Computed values

In the lab, unstrained Ta2Al (P42/mnm) shows a band gap of 0 eV (metallic, no gap). sigma-Ta2Al (P42/mnm) (-0.5% uniaxial strain along [100]) was studied in optPBE-vdW, where its theoretical band gap equals 0.0 eV.

Within MS0, TaTiZr2S8 (#164) (remark: doubtful: it includes the strain energy of another functional's geometry) is found to have an energy of formation of -1.4 eV/atom.

H4PbAsCl3 (#146) was studied in hybrid DFT (HSE06), where its theoretical band gap equals 2.7 eV.

Within DFT-PBEsol, NiCoNb (#63) is found to have a theoretical band gap of 0.0 eV.

Within DFT (LDA), Al2PtRh2IrMn2 (#115) is found to have a density of states within about 0.2 eV of the Fermi level of 0.326 states/eV per atom, a spin polarisation near the Fermi level of 41.49 % and a largest spin moment on one atom of 3.630 μB.

Cd2Na2PSb (#160) was studied in DFT-PBEsol, where its elastic constant C44 equals 23.35 GPa, its Poisson's ratio (Hill average) equals 0.292, its longitudinal speed of sound in a polycrystal equals 3.773 km/s, its transverse speed of sound in a polycrystal equals 2.045 km/s and its elastic Debye temperature equals 234.5 K.

UAsSe (I4/mmm) was studied in DFT (r2SCAN), where its transverse speed of sound in a polycrystal equals 2.338 km/s and its elastic Debye temperature equals 271.2 K.

C6H14Cl2N2O2Zn (#2) (at 6 GPa) was studied in DFT (LDA), where its theoretical smallest direct gap equals 3.897 eV.

Pb4HgSe5 (I4/mmm) was studied in DFT-PBEsol, where its density of states within about 0.2 eV of the Fermi level equals 0.089 states/eV per atom.

Sc2Te (P-3m1) was studied in LAK, where its density of states within about 0.2 eV of the Fermi level equals 0.980 states/eV per atom.

PdK2S2 (#36) was studied in DFT-PBEsol, where its mean electron mass equals 0.74 m_e.

Experimentally, unstrained Au (Fm-3m) has a volume of 16.96 Å³/atom (diffraction). Au (Fm-3m) (-1.5% biaxial strain in the (111) plane) was studied in DFT (LDA), where its volume equals 16 Å³/atom.

Ca2OsBiO6 (R-3) (-2% biaxial strain in the (0001) plane) was studied in optB88-vdW, where its net moment equals 0.3 μB/atom.

ZnCdMg2Te4 (#121) (+2% biaxial strain in the (001) plane) was studied in PET-MAD-S 1.6+D3(BJ) (machine-learned potential), where its volume equals 32 Å³/atom.

Within DFT (r2SCAN), GaIn4Sb2As3 (#8) (+0.5% biaxial strain in the (100) plane) is found to have a longest distance from Sb to its first shell of neighbours of 2.834 Å and a strain normal to the (100) plane of -0.317 %.

Within DFT-PBEsol, Lu2Pb2O5 (#123) is found to have a lowest optical phonon at the zone centre (negative if imaginary) of -114.2 cm⁻¹.

Within TM, VMo5Si2 (P-4m2) is found to have a density of states within about 0.2 eV of the Fermi level of 0.493 states/eV per atom.

Within DFT-PBEsol, ScKS2 (#194) is found to have a hole mass (harmonic mean over directions) of 0.546 m_e.

Ga2InBSb4 (#160) was studied in hybrid DFT (HSE06), where its density of states within about 0.2 eV of the Fermi level equals 0.035 states/eV per atom.

Co3MnLa2P4 (#115) was studied in DFT-PBEsol, where its energy of formation equals -1.0 eV/atom.

Within DFT (r2SCAN), TlY2CsTe4 (#187) (-1.2% biaxial strain in the (0001) plane) is found to have a hole mass (harmonic mean over directions) of 0.595 m_e, an energy relative to the unstrained cell of 2.068 meV/atom and a mean in-plane stress, positive in tension of -0.725 GPa.

α-Mg (+3% biaxial strain in the (0001) plane) was studied in PET-OMat-S (machine-learned potential), where its lowest optical phonon at the zone centre (negative if imaginary) equals 134.2 cm⁻¹.

Within DFT-PBEsol, SrCaY4O8 (F-43m) (-2.4% biaxial strain in the (001) plane) is found to have a volume of 16 Å³/atom.

Ni2RhCr (#22) (+2.4% biaxial strain in the (001) plane, other dimensions held) was studied in DFT (LDA), where its density of states within about 0.4 eV of the Fermi level equals 1.421 states/eV per atom and its largest spin moment on one atom equals 1.363 μB.